Computed values

At the r2SCAN+rVV10 level, MoO$_3$-II (-1.5% biaxial strain in the (001) plane, other dimensions held) shows a median ħω of optical transitions of 5.874 eV, a strain energy E$_s$ of 6.047 meV/atom and a mean in-plane stress σ$_∥$ (positive = tensile) of -5.008 GPa.
At the HISS+SOC level, orthorhombic TaTi (Pmmn) (on the lattice of TiMo) shows an electronic DOS in a window of about ±0.2 eV centered on the Fermi energy of 0.773 states/eV per atom.
At the WC level, monoclinic Cd$_2$Co$_2$La$_4$Zn (Pm) (+3% biaxial strain in the (001) plane) shows an electronic DOS in a window of about ±0.2 eV centered on the Fermi energy of 0.859 states/eV per atom.
At the HSE06 level, Zr3TiO8 (I-42m) (+1.6% biaxial strain in the (001) plane) (remark: doubtful) shows a hole conductivity effective mass (directional harmonic mean) of 1.656 m₀.
According to r2SCAN+D3(BJ), C8H18N2Te4 (C2/m) (at 2 GPa) has an electron effective mass m* of 1.21 m₀.
According to MEAM (force field), monoclinic Co$_2$Fe$_3$Mn$_6$Ni (Cm) (+0.5% biaxial strain in the (001) plane) has a V/N of 11.8 Å^3/atom.
According to TASK, CrMn2Pd (Fm-3m) has an electronic DOS in a window of about ±0.2 eV centered on the Fermi energy of 0.430 states/eV per atom, an average Fermi velocity of 4.392 10⁵ m/s, a spin polarisation near the Fermi level of -17.11 % and a largest single-site spin moment (m$_{max}$) of 4.011 μB.
At the r²SCAN level, CrMoP2 (P-6m2) (P-6m2 order with 12% unlike pairs) shows a V/N of 13.3 Å^3/atom.
At the r²SCAN level, double perovskite CuO$_6$Sr$_2$W shows a crystallographic density D$_x$ of 6.894 g/cm³, a mean nearest-neighbour distance of 2.071 angstrom, a length of lattice vector a of 5.388 angstrom, a c lattice constant of 8.604 angstrom and a mean W-site bond distance (CN = 6) of 1.925 angstrom. Experimentally, it has a = 5.417, c = 8.398 Å (diffraction).
At the r²SCAN level, Ba2HfZrF12 (C222) (remark: doubtful) shows a hole conductivity effective mass (directional harmonic mean) of 1.879 m₀.
According to PBEsol, monoclinic KLiO$_4$Zn$_3$ (Cm) has an electron effective mass m* of 0.28 m₀.
According to HSE06, tetragonal Ba$_3$Cu$_2$O$_5$S$_2$Sc$_2$ (I4/mmm) (+1% biaxial strain in the (110) plane) has a computed minimum direct band gap of 2.988 eV. In experiments on unstrained Ba3Cu2O5S2Sc2 (I4/mmm), the band gap is 3.24 eV (powder, diffuse reflectance).
At the PBEsol level, rhombohedral Ru$_7$W$_6$ (R-3m) shows a crystallographic density D$_x$ of 15.73 g/cm³, a mean nearest-neighbour distance of 2.543 angstrom, a length of lattice vector a of 5.006 angstrom, a c lattice constant of 26.41 angstrom and an average distance from the Ru site to its first coordination shell of 2.684 angstrom.
According to MACE-MPA-0 (machine-learned potential), tetragonal CoIrV$_6$ (I4/mmm) has a V/N of 13.2 Å^3/atom.
According to PBEsol, monoclinic Co$_3$Pt$_7$ (C2/m) has a length of lattice vector a of 13.76 angstrom, a b of 3.804 angstrom, a c lattice constant of 5.389 angstrom, a crystallographic density D$_x$ of 18.52 g/cm³, a mean nearest-neighbour distance of 2.632 angstrom and a lattice parameter β (conventional cell) of 101.5 degrees.
According to PBEsol+D3, monoclinic C$_6$H$_3$Cl$_2$NO$_2$ (P2$_1$/m) (at 6 GPa) has a hole conductivity effective mass (directional harmonic mean) of 3.232 m₀.